Computed values

crystal; symmetry; case; theory; remark; result; observed
rhombohedral InSbSeTe2; R3m; 2D form, thickness 1 layer; PBEsol+D3(BJ); doubtful; E_vac − E_CBM 4.44 eV; -
orthorhombic Mg2CoZnO4; Pmm2; point defect In_Co, 1-in-4 replacement; PBEsol; doubtful: the moment doesn't fit the electron count, so bands are partly filled on this k-mesh; "total spin moment ms of the cell 2.66 μ_B; maximum local spin moment 2.331 μ_B"; -
rhombohedral gallium telluride; R3m; 2D form, 3-layer; rev-vdW-DF2; -; calculated band gap 0.59 eV; GaTe (C2/m): band gap 1.67 eV (nanostructure, 4 layers, room-temperature photoluminescence peak)
Cu2Sb-type MnAlGe; P4/nmm; (100) surface, 7.7 Å film; PBEsol; -; net spin moment 0.81 Bohr magnetons per atom; -
hexagonal tungsten disilicide(0001) surface; -; 8.8 Å thick film; PBEsol; -; E_vac − EF 4.36 eV; WSi2 (I4/mmm): work function 4.62 eV
hexagonal RuPt; P-6m2; -; r2SCAN; -; density of states within about 0.4 eV of the Fermi energy 1.360 states/eV per atom; -
tetragonal La2Pd2Cd; P4/mbm; neutral point defect Pd_i, 30-atom simulation cell; PBEsol; -; density of states within about 0.4 eV of the Fermi energy 0.604 states/eV per atom; -
orthorhombic palladium monosilicide(100) surface; -; 8.3 Å thick film; WC; -; E_vac − EF 4.88 eV; -
InGaSeTe; -; Cd substituting for In in a sheet, 25% Cd; PBE; -; "thickness excluding van der Waals radii 5.451 Å; mean dopant-site bond length (CN = 4) 2.782 Å; areal strain based on area per atom -4.686 %"; -
monoclinic ordered Hf0.5Ti0.5Si(010) surface; P21/m; 7.4 Å thick film; LDA; -; density of states within about 0.2 eV of the Fermi energy 0.600 states/eV per atom; -
monoclinic Nb2W5(001) surface; C2/m; 15.7 Å thick film; r2SCAN; -; density of states within about 0.2 eV of the Fermi energy 0.615 states/eV per atom; -
trigonal CoNi2Al3; P-3m1; -; rev-vdW-DF2; -; density of states within about 0.2 eV of the Fermi energy 0.636 states/eV per atom; -
α-tellurium dioxide(101) surface; -; 8.1 Å thick film; PBE; doubtful: it includes the strain energy of another functional's geometry; surface energy per unit area 0.24 J/m^2; -
tetragonal ScSi2TaO8; I-4m2; -; r2SCAN; -; "cell length a 6.493 Å; c-axis length 5.919 Å"; -
orthorhombic aluminum oxychloride; Pmmn; 2D form, thickness 1 layer; PBE+D3(BJ); -; "mean nearest-neighbor separation 2.015 Å; thickness excluding van der Waals radii 5.026 Å; cell length a 3.150 Å; lattice constant b 3.635 Å"; -
Al6P5As; Pm; neutral P vacancy (site 3 of 5), 24-atom cell; PBEsol; -; "mean outward displacement of first-shell atoms from the defect site -0.138 Å; largest displacement of a host atom 0.446 Å"; -
monoclinic ordered WS0.5Se1.5; C2/m; -; optB88-vdW; -; cell volume per atom 20.8 Å3/atom; -
monoclinic Ti4NbN5; C2/m; neutral point defect B_i, 30-atom supercell, referenced to the pure elements; LDA; doubtful: it includes the strain energy of another functional's geometry; formation energy 3.52 eV; -
rhombohedral MgSnSSe; R3m; point defect Cu_Mg, 1-in-7 replacement; LDA; -; "cell length a 3.894 Å; c-axis length 19.52 Å; mean dopant-site bond length (CN = 6) 2.736 Å; volume change per atom -1.414 %"; -
Na3VO4; I-42m; Ti substituting for V, 1 in 4; r2SCAN; -; substitution energy 1.73 eV; -
orthorhombic SrCu2O3; Pmmn; -; PBEsol; -; "cell length a 3.942 Å; lattice constant b 11.46 Å; c-axis length 3.485 Å; mass per unit volume 5.544 g/cc; mean nearest-neighbor separation 2.012 Å; shortest interatomic distance d_min 1.892 Å"; -
monoclinic In5GaAsSb5; Cm; -; PBE+D3; -; enthalpy of formation -0.13 eV per atom; -
hexagonal titanium(0001) surface; P6/mmm; 6.5 Å thick film; PBE; -; E_vac − EF 3.34 eV; Ti (hcp, P63/mmc): work function 4.45 eV ((0001) face)
rhombohedral ordered AlP0.5As0.5; R3m; point defect Hg_Al (next to 1 As and 3 P), in-plane biaxial strain of +4.5%, (0001) orientation (pseudocubic {111}), 1-in-14 substitution; BLYP; doubtful: it includes the strain energy of another functional's geometry; substitution energy 2.01 eV; -